Task: estimate the r2SCAN result for SrO₂ (space group Cmcm) (remark: without LO-TO splitting).
Answer: highest-frequency Γ mode without LO–TO splitting 888 cm⁻¹
In experiments on SrO2 (I4/mmm), the highest zone-centre phonon is 865 cm⁻¹ (powder, Raman).

Q: What does rVV10 give for ordered Ge₀.₅Sn₀.₅SSe (space group Pm)?
A: The formation energy per atom is -0.26 eV atom⁻¹.

Task: estimate the PET-OMat-S (machine-learned potential) result for L10 FePt (space group P4/mmm) (+1% uniaxial strain along [100]) (remark: without LO-TO splitting).
Answer: highest-frequency Γ mode without LO–TO splitting 218 cm⁻¹

Q: What does HSE06 give for Mg₂Sc₆C (space group Fm3̄m) (at the lattice parameters of Mg₂Sc₆O)?
A: The D(E) averaged from about 0.2 eV below to about 0.2 eV above EF is 0.553 states/eV per atom.